First-principles data

When wurtzite zinc monoselenide (P6_3mc) is calculated with MACE-MPA-0 (machine-learned potential), the modulus of rigidity (Hill average) is 25.92 GPa, the E_VRH is 67.79 GPa, the elastic modulus C11 is 95.74 GPa, the elastic modulus C12 is 46.48 GPa, the elastic modulus C13 is 33.32 GPa and the elastic modulus C33 is 111.5 GPa. Experimentally, ZnSe (F-43m) has a shear modulus of 29.1 GPa and a Young's modulus of 75.4 GPa (polycrystal, ultrasonic pulse-echo overlap).